According to DSH, lithium-site sodium in LiFrPo (P4/nmm, tetragonal) (on 1 of 8 sublattice sites) has a theoretical width of the largest electronic gap close to EF of 2.467 eV and a theoretical electronic gap between occupied and empty levels of 2.467 eV.
Experiment gives SiO2 (phase not stated) a band gap of 9.0 eV (300 K). According to DD-r2SCANH, α-cristobalite SiO2 (P41212, tetragonal) has a theoretical width of the largest electronic gap close to EF of 10.50 eV and a theoretical electronic gap between occupied and empty levels of 10.50 eV.
In experiments on MgGeO3 (Pbca), the optical gap is 5.68 eV (polycrystal, 295 K, diffuse reflectance). At the DD-r2SCANH level, post-perovskite MgGeO3 shows a theoretical width of the largest electronic gap close to EF of 6.288 eV and a theoretical electronic gap between occupied and empty levels of 6.288 eV.
According to HISS, zinc-site mercury (next to 3 S and 1 Te) in Zn4SSeTe2 (R3m, rhombohedral) (on 1 of 16 sublattice sites) has a theoretical width of the largest electronic gap close to EF of 1.557 eV and a theoretical electronic gap between occupied and empty levels of 1.557 eV.